| Crystal | Symmetry | System | Method | Remark | Result | lab value |
|---|---|---|---|---|---|---|
| CdHgZnS3 | P3m1 | - | PBEsol | - | enthalpy of formation -0.50 eV per atom | - |
| Ga₂Co₂Ir₂FeMn | P4̄m2 | - | PBEsol+DMFT | - | largest long-lived d-shell local moment in the paramagnetic state 3.587 μ_B; maximum equal-time d-shell moment 3.751 μ_B | - |
| C15 HfNi2 | Fd-3m | - | r2SCAN | - | volume 13.5 Å3/atom | volume = 13.72 Å³/atom (diffraction) |
| HgCu₂Sc₃ | P4/mmm | - | PBEsol | - | volume 18.0 Å3/atom | - |
| Zr₂SSe₃ | Pmm2 | - | vdW-DF-C09 | doubtful: it includes the strain energy of another functional's geometry | enthalpy of formation -1.37 eV per atom | - |
| Cu₄Zr₃SiGe | P6̄ | - | SCAN | - | density of states within about 0.2 eV of the Fermi energy 0.346 states/eV per atom | - |
| B₃AlN₄ | Amm2 | - | r2SCAN | - | volume 7.0 Å3/atom | - |
| Hf₃Ca₄O₁₀ | I4/mmm | - | LAK | doubtful: it includes the strain energy of another functional's geometry | enthalpy of formation -3.55 eV per atom | - |
| D1a Ni₄W | - | - | HSE06 | - | enthalpy of formation 0.06 eV per atom | - |
| Ca2LuNi7P3 | I-4m2 | on the lattice of Ca2LuPt7P3 | MACE-MPA-0 (machine-learned potential) | - | elastic tensor component C11 3.92 GPa; elastic tensor component C12 -102.2 GPa; elastic tensor component C13 -46.50 GPa; elastic tensor component C33 -0.14 GPa; elastic tensor component C44 -12.32 GPa | - |
| Ag₃Ti₂ | I4/mmm | - | PBEsol | - | elastic tensor component C44 69.47 GPa; highest spin magnetic moment among all atomic sites 0.521 μ_B | - |
| C2N2Se3 | Pnma | at 2 GPa | PBEsol+D3(BJ) | - | calculated minimum direct band gap 1.751 eV | - |
| VTiHfTe₆ | P3m1 | - | LDA | - | density of states within about 0.2 eV of the Fermi energy 0.582 states/eV per atom; spin polarisation near the Fermi level 32.61 %; highest spin magnetic moment among all atomic sites 1.187 μ_B | - |
| Pd4InSn2Sb | I4/mmm | - | PBEsol | - | enthalpy of formation -0.25 eV per atom | - |
| InAl₅NP₃As₂ | Pm | - | PBEsol | - | enthalpy of formation -0.41 eV per atom | - |
| NiAs-type scandium monotelluride | - | - | LAK | - | calculated bandgap energy 0.00 eV | - |
| Pd₅Ti₃ | P4/mmm | ε_[100] = -2.4%, uniaxial | HSE06 | - | volume 15.3 Å3/atom | - |
| CoFe₂ | P3̄m1 | (0001) plane strained biaxially by +1.2% | HSE12s | - | density of states within about 0.2 eV of the Fermi energy 0.388 states/eV per atom; spin polarisation near the Fermi level -49.27 %; highest spin magnetic moment among all atomic sites 3.191 μ_B | - |
| plumbic oxide (PbO₂) | Pnma | (010) plane strained biaxially by -1.5% | HSE06 | doubtful | calculated bandgap energy 0.40 eV | unstrained PbO2 (β, P42/mnm): optical gap = 1.7 eV |
| AlAu₄Ag₄ | Cm | (001) plane strained biaxially by +1% | HSE06 | - | density of states within about 0.2 eV of the Fermi energy 0.243 states/eV per atom; strain energy 1.084 meV atom⁻¹; average in-plane stress (tensile positive) 0.923 GPa | - |
| C24H15F6O8PSe8 | P-1 | - | r2SCAN+D3(BJ) | - | volume 11.9 Å3/atom | - |
| body-centered cubic vanadium metal | - | (111) plane strained biaxially by -2% | r2SCAN | - | lattice parameter a 2.975 angstrom; ρ 6.438 g/cm³; avg. NN distance rNN 2.547 angstrom; minimum first-shell coordination distance d_min of V 2.547 angstrom; maximum distance from V to its first-shell neighbors 2.663 angstrom; lattice strain perpendicular to the (111) planes 3.053 % | unstrained V (bcc, Im-3m): density = 5.96 g/cm³ (298 K); unstrained V (cI2, Im-3m): a = 3.028 Å |
| ZnAgF₃ | Pm3̄m | - | r2SCAN | - | enthalpy of formation -2.00 eV per atom | - |
| Zn₃BeSe₄ | I4̄2m | - | r2SCAN | - | elastic tensor component C33 99.90 GPa; elastic tensor component C44 47.75 GPa; isotropic Poisson ratio (VRH) 0.281; longitudinal sound velocity vl (polycrystalline) 4.786 km/s; polycrystalline shear wave velocity 2.641 km/s; Debye temperature ΘD from the average sound velocity 317.1 K | - |